First-principles data

Q: What does LDA give for Al2IrPt in Fm-3m, No. 225?
A: The mean atomic volume is 13.6 A^3/atom.

Measurements on CdTe (F-43m) find a volume of 34.01 Å³/atom (diffraction).
Task: estimate the PBEsol result for wurtzite CdTe in P63mc.
Answer: mean atomic volume 34.3 A^3/atom